Simulation summary

* Ta3Be2 (space group P4/mbm): PBEsol K_0 196 GPa
* ZrPt5Sb (space group P4/mmm, #123): PET-MAD-S 1.6 (machine-learned potential) K_0 145 GPa
* CuAu7Ag2 (space group C2): PBEsol K_0 162 GPa
* CdAlPSe (space group R3m, #160): PBEsol K_0 68 GPa
* V5Mo2 (space group R-3m, #166): PBEsol K_0 219 GPa
* Ba5SrZrO8 (space group Immm): SevenNet-0 (machine-learned potential) K_0 71 GPa
* NbV4Ge (space group Cmmm, #65): PBEsol K_0 192 GPa
* Sr3CdS4 (space group Pm-3m, #221): SevenNet-l3i5+D3(BJ) (machine-learned potential) K_0 56 GPa
* SnN2 (space group Pa-3, #205): PET-OMAD-S (machine-learned potential) K_0 195 GPa; vs lab value: bulk modulus = 219 GPa
* YVB4 (space group P6/mmm, #191): PET-OMat-S (machine-learned potential) K_0 195 GPa
* Li3SbSe2Te2 (space group Cmm2, #35): MACE-MPA-0 (machine-learned potential) K_0 7 GPa
* CaIn2O4 (space group Fd-3m, #227): PBEsol K_0 131 GPa